Calculated properties

1. cubic TiCaO3 (Pm-3m): DFT-PBE average volume per atom 11.7 Å³ per atom; vs observed: TiCaO3 (Pnma): volume 11.17 Å³/atom (298 K, diffraction)
2. Pd2LaSb2 (P4/nmm): optB88-vdW average volume per atom 24.0 Å³ per atom
3. Sn3HfO8 (P2/m): DFT-PBEsol average volume per atom 12.3 Å³ per atom
4. InAuCs2Br6 (Fm-3m): rev-vdW-DF2 average volume per atom 33.9 Å³ per atom
5. Ni2PdCoSi8 (Cm), +1.6% biaxial strain in the (001) plane: DFT-r2SCAN average volume per atom 13.7 Å³ per atom
6. W2MoS3Se3 (Cm), +0.75% biaxial strain in the (001) plane: optB88-vdW average volume per atom 20.2 Å³ per atom
7. Al3BP2As2 (Pmm2): DFT-PBEsol average volume per atom 19.2 Å³ per atom
8. TiSi2O6 (C2): PET-MAD-S 1.6 (machine-learned potential) average volume per atom 14.4 Å³ per atom